DFT results

Task: estimate the HSE06 result for trigonal Li₂La₈Si₆O₂₄(O₂) (P-3).
Answer: computed minimum vertical gap between the valence and conduction bands 4.96 eV and computed band gap with SOC 4.88 eV

Q: What does HSE06 give for triclinic BaIrO₅ (P-1)?
A: The computed minimum vertical gap between the valence and conduction bands is 1.49 eV.

Task: estimate the HSE06 result for orthorhombic ordered Mg₀.₂Zn₀.₈Se (Pmn2₁).
Answer: computed minimum vertical gap between the valence and conduction bands 2.35 eV

Q: What does HSE06 give for K4MgO3 (Cc)?
A: The computed minimum vertical gap between the valence and conduction bands is 3.31 eV.

Q: What does HSE06 give for orthorhombic CaO₃ (Aea2)?
A: The computed minimum vertical gap between the valence and conduction bands is 4.68 eV.

Task: estimate the HSE06 result for monoclinic LaScSi₂B₂O₁₀ (Pc).
Answer: computed minimum vertical gap between the valence and conduction bands 6.42 eV, density ρ 4.13 g cm⁻³ and energy above the convex hull of competing phases 62 meV/atom

Task: estimate the HSE06 result for orthorhombic Zn₂PI (Pna2₁).
Answer: computed minimum vertical gap between the valence and conduction bands 2.95 eV and computed band gap with SOC 2.84 eV

Q: What does HSE06 give for monoclinic potassium thorium phosphate (KTh₂(PO₄)₃) (C2/c)?
A: The computed minimum vertical gap between the valence and conduction bands is 7.03 eV and the computed band gap with SOC is 7.05 eV.

Q: What does r2SCAN+rVV10 give for Sc2Te3 (Immm)?
A: The computed minimum vertical gap between the valence and conduction bands is 0.86 eV.

Task: estimate the HSE06 result for monoclinic Cu₂CdGeSe₂S₂ (C2).
Answer: computed minimum vertical gap between the valence and conduction bands 1.24 eV and computed band gap with SOC 1.21 eV

Experiment gives GaPO4 (P3121) a band gap of 7.1 eV and a density of 3570 kg/m³, or 3.57 g/cm³.
Task: estimate the HSE06 result for CrVO4-type GaPO4 (Cmcm).
Answer: computed minimum vertical gap between the valence and conduction bands 5.56 eV, density ρ 4.38 g cm⁻³ and energy above the convex hull of competing phases 74 meV/atom

Q: What does HSE06 give for orthorhombic CsAgPH (Pnma)?
A: The computed minimum vertical gap between the valence and conduction bands is 2.82 eV.

Task: estimate the HSE06 result for trigonal Bi₂Zn₂Sb₄Te₄Se₃S₄ (P-3m1).
Answer: computed minimum vertical gap between the valence and conduction bands 0.71 eV and computed band gap with SOC 0.24 eV

Q: What does HSE06 give for orthorhombic Cs₃NbTe₄ (Pnma)?
A: The computed minimum vertical gap between the valence and conduction bands is 2.13 eV, the computed band gap with SOC is 2.04 eV, the density ρ is 4.27 g cm⁻³ and the energy above the convex hull of competing phases is -63 meV/atom.

Task: estimate the HSE06 result for tetragonal CaMg₃Se₄ (P4/mmm).
Answer: computed minimum vertical gap between the valence and conduction bands 2.66 eV and computed band gap with SOC 2.25 eV

Task: estimate the HSE06 result for Bi6O8Se (P4/mmm).
Answer: computed minimum vertical gap between the valence and conduction bands 1.46 eV

Task: estimate the HSE06 result for Mo2B9P13 (R3m).
Answer: computed minimum vertical gap between the valence and conduction bands 1.13 eV and computed band gap with SOC 0.56 eV

Q: What does r2SCAN give for SiTe2 (I-43m)?
A: The computed minimum vertical gap between the valence and conduction bands is 1.87 eV and the computed band gap with SOC is 1.83 eV.

Task: estimate the HSE06 result for triclinic K₁₅Ga₁₅O₂₈(NH₂)F₃ (P1).
Answer: computed minimum vertical gap between the valence and conduction bands 4.29 eV, computed band gap with SOC 4.29 eV, density ρ 3.61 g cm⁻³ and energy above the convex hull of competing phases 28 meV/atom

Task: estimate the HSE06 result for tetragonal BeZnSi₂As₄ (I-4).
Answer: computed minimum vertical gap between the valence and conduction bands 1.76 eV

Q: What does HSE06 give for Ca2NF (Pmmn)?
A: The computed minimum vertical gap between the valence and conduction bands is 3.11 eV, the density ρ is 3.01 g cm⁻³ and the energy above the convex hull of competing phases is 13 meV/atom.

Q: What does HSE06 give for Y3AsSe3 (Pm-3m)?
A: The computed minimum vertical gap between the valence and conduction bands is 0.82 eV and the computed band gap with SOC is 0.68 eV.

Q: What does HSE06 give for orthorhombic Zn₂Ni₁₁O₁₃ (Immm)?
A: The computed minimum vertical gap between the valence and conduction bands is 4.19 eV, the density ρ is 6.83 g cm⁻³ and the energy above the convex hull of competing phases is 24 meV/atom.

Q: What does HSE06 give for monoclinic Ca₃PdSnO₆ (C2/c)?
A: The computed minimum vertical gap between the valence and conduction bands is 3.67 eV.